{"formula": "ordered WS₀.₅Se₁.₅", "sg": "#156", "case": "uniaxially strained by -0.75% along [1-100]", "xc": "rVV10", "volume [Å³ per atom]": 20}
{"formula": "RuPd₂NiSi₄", "sg": "#6", "case": "uniaxially strained by -2.4% along [100]", "xc": "DFT-PBE", "volume [Å³ per atom]": 14}
{"formula": "Sc₅AlN₆", "sg": "#187", "xc": "DFT-PBE", "volume [Å³ per atom]": 13}
{"formula": "Pt₂NI", "sg": "#115", "xc": "DFT-PBEsol", "volume [Å³ per atom]": 18}
{"formula": "KGdSeTe", "sg": "#160", "case": "(0001) in-plane biaxial strain of +2.25%", "xc": "DFT-PBE", "volume [Å³ per atom]": 34}
{"formula": "MnCoSeTe", "sg": "#156", "case": "uniaxially strained by +1.5% along [0001]", "xc": "DFT-PBEsol", "volume [Å³ per atom]": 17}
{"formula": "ordered Cd₀.₅Zn₀.₅Te", "sg": "#156", "case": "(0001) in-plane biaxial strain of -0.75%", "xc": "bond-order (force field)", "volume [Å³ per atom]": 30}
{"formula": "Mg2SSe", "sg": "R-3m", "case": "-1.2% biaxial strain in the (11-20) plane", "xc": "PBEsol+D3(BJ)", "volume [Å³ per atom]": 18}
{"formula": "ordered WS₁.₇₅Se₀.₂₅", "sg": "#156", "case": "(0001) in-plane biaxial strain of +2.4%", "xc": "PBE+D3(BJ)", "volume [Å³ per atom]": 18}
{"formula": "PtMnSi", "sg": "#216", "xc": "SevenNet-l3i5 (machine-learned potential)", "volume [Å³ per atom]": 17}
{"formula": "wurtzite InN", "xc": "DFT-r2SCAN", "volume [Å³ per atom]": 16, "measured": "volume 15.39 Å³/atom (diffraction)"}
{"formula": "ordered SnS₁.₇₅Se₀.₂₅", "sg": "#160", "case": "(0001) in-plane biaxial strain of +1.2%", "xc": "MACE-MPA-0+D3(BJ) (machine-learned potential)", "volume [Å³ per atom]": 24}
{"formula": "In₄Ga₃As₇", "sg": "#160", "case": "R3m site ordering, fraction of unlike pairs = 14%", "xc": "SevenNet-l3i5 (machine-learned potential)", "volume [Å³ per atom]": 27}
{"formula": "Mg3Zn3P4", "sg": "P-43m", "xc": "DFT-PBE", "volume [Å³ per atom]": 20}
{"formula": "ordered Sn₀.₅Ge₀.₅", "sg": "#216", "xc": "GFN1-xTB (tight binding)", "volume [Å³ per atom]": 28}
{"formula": "Cd₂HfZrO₆", "sg": "#123", "xc": "DFT-PBEsol", "volume [Å³ per atom]": 14}
{"formula": "Ga₂AlN₂P", "sg": "#156", "xc": "PET-MAD-S 1.6 (machine-learned potential)", "volume [Å³ per atom]": 14}
{"formula": "Ga₂Al₂GeO₈", "sg": "#12", "case": "uniaxially strained by +1.2% along [001]", "xc": "DFT-PBE", "volume [Å³ per atom]": 11}
{"formula": "ZrTi3Si8", "sg": "Amm2", "case": "+1.5% uniaxial strain along [100]", "xc": "DFT-PBEsol", "volume [Å³ per atom]": 15}
{"formula": "CoNiB", "sg": "#69", "xc": "revTPSS", "volume [Å³ per atom]": 8}
{"formula": "α-Zn3P2", "sg": "P42/nmc", "xc": "DFT-r2SCAN", "volume [Å³ per atom]": 18, "measured": "volume 18.59 Å³/atom (diffraction)"}
{"formula": "YSc2N3", "sg": "C2/m", "case": "+1% biaxial strain in the (100) plane", "xc": "DFT-PBE", "volume [Å³ per atom]": 13}
{"formula": "Ca₃Hf₃Cd₂C₂", "sg": "#115", "case": "(001) in-plane biaxial strain of -1.5%", "xc": "DFT-r2SCAN", "volume [Å³ per atom]": 21}
{"formula": "Ca₂ZrPbO₆", "sg": "#123", "xc": "DFT-PBEsol", "volume [Å³ per atom]": 14}